Mg22Ti6O27 in No. 2 by r2SCAN -> formation energy from the elements -2.86 eV atom⁻¹
CuReO4 in No. 14 by r2SCAN+U -> formation energy from the elements -1.50 eV atom⁻¹
CuAlP2Se6 in No. 146 by r2SCAN -> formation energy from the elements -0.37 eV atom⁻¹
SrRuO3 in C2/m by r2SCAN -> formation energy from the elements -2.01 eV atom⁻¹
RbAl5CSe6 in F-43m by r2SCAN+rVV10 -> formation energy from the elements -0.98 eV atom⁻¹
YBiSc2(BO3)4 in No. 2 by r2SCAN -> formation energy from the elements -2.97 eV atom⁻¹
Sr5Al2Sb6 in No. 55 by r2SCAN+rVV10 -> formation energy from the elements -0.99 eV atom⁻¹
Al2Te5 in No. 15 by r2SCAN+rVV10 -> formation energy from the elements -0.37 eV atom⁻¹
Pd6Ge2S in No. 189 by r2SCAN+rVV10 -> formation energy from the elements -0.40 eV atom⁻¹
BaZnOS in Cmcm by r2SCAN -> formation energy from the elements -2.03 eV atom⁻¹
Cu2PoO4 in No. 88 by r2SCAN -> formation energy from the elements -0.90 eV atom⁻¹
LiMnPd14S16 in Cm by r2SCAN -> formation energy from the elements -0.51 eV atom⁻¹
BaAu2O4 in No. 88 by HSE06 -> formation energy from the elements -1.01 eV atom⁻¹
GeSi14C15 in Cm by r2SCAN+rVV10 -> formation energy from the elements -0.28 eV atom⁻¹
MoSb2O8 in No. 2 by r2SCAN -> formation energy from the elements -1.61 eV atom⁻¹
BaLuYSn2Se in No. 119 by r2SCAN+rVV10 -> formation energy from the elements -1.26 eV atom⁻¹
AcTiO3 in No. 140, spin-unpolarized by r2SCAN -> formation energy from the elements -3.52 eV atom⁻¹
CaAg2TiO4 in No. 15 by HSE06 -> formation energy from the elements -2.04 eV atom⁻¹
HfSiO4 in No. 63 by r2SCAN -> formation energy from the elements -3.29 eV atom⁻¹; vs lab value: HfSiO4 (I41/amd): formation enthalpy = -2050 kJ/mol, or -3.542 eV/atom (powder, 298 K, drop solution calorimetry)
MgF2 in P-3m1 by HSE06 -> formation energy from the elements -3.58 eV atom⁻¹; vs lab value: MgF2 (P42/mnm): formation enthalpy = -264 kcal/mol, or -3.82 eV/atom (298 K)
CsLiTi2Ir11Sb2 in P4/mmm by r2SCAN -> formation energy from the elements -0.46 eV atom⁻¹
Y2O3 in No. 167 by r2SCAN -> formation energy from the elements -3.82 eV atom⁻¹; vs lab value: Y2O3 (C-type, Ia-3): formation enthalpy = -1905 kJ/mol, or -3.949 eV/atom
Bi4Ta3IO16 in No. 1 by r2SCAN+rVV10 -> formation energy from the elements -2.03 eV atom⁻¹
C15 ZrMo2 in Fd-3m by r2SCAN -> formation energy from the elements -0.13 eV atom⁻¹; vs lab value: formation enthalpy = -17.4 kJ/mol (powder, high-temperature direct synthesis calorimetry)
Cu12CdZn5Ge5PoSe24 in No. 5 by HSE06 -> formation energy from the elements -0.45 eV atom⁻¹
RuTeSe in No. 31 by r2SCAN -> formation energy from the elements -0.44 eV atom⁻¹
MoIn15Al16Sb32 in No. 111 by r2SCAN+rVV10 -> formation energy from the elements -0.17 eV atom⁻¹
Mn2Sb2O7 in No. 227 by r2SCAN+U -> formation energy from the elements -1.80 eV atom⁻¹
CsTa3Te2S4 in No. 38 by r2SCAN -> formation energy from the elements -1.12 eV atom⁻¹
ZrPt27Au17B6 in No. 156 by LDA -> formation energy from the elements -0.14 eV atom⁻¹
AgAlSeS in No. 33 by r2SCAN+rVV10 -> formation energy from the elements -0.81 eV atom⁻¹
GdHg3Cd12PS15 in No. 160 by r2SCAN+rVV10 -> formation energy from the elements -0.71 eV atom⁻¹